* Ag₃Zn in C2/m, #12, (0 1 0) surface, thickness t = 7.1 Å: PET-OMat-S (machine-learned potential) E_surf 0.89 J/m2
* K4ZnCSe in R3m: DFT (PBEsol) (remark: doubtful) DOS near EF (about ±0.2 eV) 0.091 states/eV per atom
* ZrB₁₂ in Fm3̄m, #225, (0 0 1) surface, thickness t = 3.7 Å: MACE-MPA-0 (machine-learned potential) E_surf 3.32 J/m2
* Ta5NbS4O4 in Pm: DFT (PBEsol) (remark: doubtful: the cell and its end members may not have kept one structure) mixing energy relative to Nb₃S₂O₂ and Ta₃S₂O₂ in the Pm structure -3.230 meV/atom
* Pd2SiGe in Pmc21, (010) surface, 6.2 Å film: DFT-LDA work function Φ 4.46 eV
* CaZnBiF in P4/nmm, #129: DFT (PBEsol) formation energy from the elements -1.61 eV per atom
* L21 MnNi₂Sb, substitutional Al impurity at the Ni site, 1 in every 16 substituted: DFT (PBEsol) DOS near EF (about ±0.4 eV) 0.535 states/eV per atom, spin polarization around the Fermi energy -13.13 %, net spin magnetisation per cell 30.6 μB, largest atomic spin magnetic moment 3.509 μB
* W2MoC3 in P-6m2, P substituting for C (next to 3 Mo and 3 W), 16.7% P: revTPSS DOS near EF (about ±0.4 eV) 0.221 states/eV per atom
* Ti2MoSi6 in C222, (001) surface, 19.4 Å film: DFT-LDA DOS near EF (about ±0.2 eV) 0.529 states/eV per atom
* antifluorite Mg₂Si: MACE-MPA-0+D3(BJ) (machine-learned potential) aggregate compressional wave velocity VP 7.018 km/s, polycrystalline shear wave velocity 4.130 km/s, elastic-constant Debye temperature TD 499.9 K; vs expt.: Debye temperature 578 K (from elastic constants, from measured elastic constants)
* GeSi₂N₄ in Pm, #6, neutral N vacancy defect (site 1 of 8), 28-atom host supercell: DFT-LDA (remark: doubtful: the moment doesn't fit the electron count, so bands are partly filled on this k-mesh) net spin magnetisation per cell 0.792 μB, largest atomic spin magnetic moment 0.285 μB
* Pt3In7 in Im-3m, Ga substituting for In (7-fold site), 7.14% Ga: DFT (PBEsol) (remark: doubtful) DOS near EF (about ±0.4 eV) 0.287 states/eV per atom
* TiVSi₄ in Amm2, #38: r2SCAN meta-GGA DOS near EF (about ±0.2 eV) 0.443 states/eV per atom
* Ga₃Al₃As₅Sb in P3m1, #156, neutral Ga vacancy defect (site 3 of 3), 36-atom host supercell: DFT (PBE) average outward displacement of the defect's nearest neighbors -0.217 angstrom, largest atomic shift in the host crystal 0.271 angstrom
* Cs₂TiPS in P2/m, #10, substitutional Se impurity at the P site, 1 in every 5 substituted: DFT (PBE) (remark: doubtful) spin polarization around the Fermi energy 41.85 %, net spin magnetisation per cell 7.34 μB
* KYF4, (11-20) film, about 8 Å thick (on the ordered crystal's own axes), with Na for the outermost K: r2SCAN meta-GGA valence band maximum below the vacuum level 8.27 eV
* sylvanite (AuAgTe₄), substitutional Se impurity at the Te site (3-fold site), 1 in every 16 substituted: DFT-LDA (remark: doubtful: it includes the strain energy of another functional's geometry) energy of substitution 0.20 eV
* PtTe₂ in C2/m, #12: r2SCAN+rVV10 DOS near EF (about ±0.4 eV) 0.354 states/eV per atom
* ThCr₂B₆ in Immm, #71, substitutional F impurity at the B site (site 2 of 2), dopant: F, 5.56%: r2SCAN meta-GGA DOS near EF (about ±0.4 eV) 0.430 states/eV per atom
* alpha-Al, (0 0 1) surface, thickness t = 4.0 Å: DFT-LDA E_surf 1.14 J/m2; vs expt.: Al (Fm-3m): mean surface energy 0.98 J/m² (solid-vapor surface)
* NbC in I4/mmm, #139, neutral C vacancy defect, -0.8% biaxial strain in the (001) plane, 32-atom supercell: DFT (PBEsol) DOS near EF (about ±0.4 eV) 0.368 states/eV per atom
* Cs3GaCl6 in Fm-3m: HSE06 hybrid DFT calculated band-gap energy 5.28 eV
* Ni₂AgSn in Fm3̄m, #225: DFT (PBEsol) DOS near EF (about ±0.2 eV) 0.545 states/eV per atom, ⟨vF⟩ 6.369 10⁵ m/s
* WGe₂ in I4/mmm, #139: r2SCAN+rVV10 DOS near EF (about ±0.2 eV) 0.198 states/eV per atom, ⟨vF⟩ 4.669 10⁵ m/s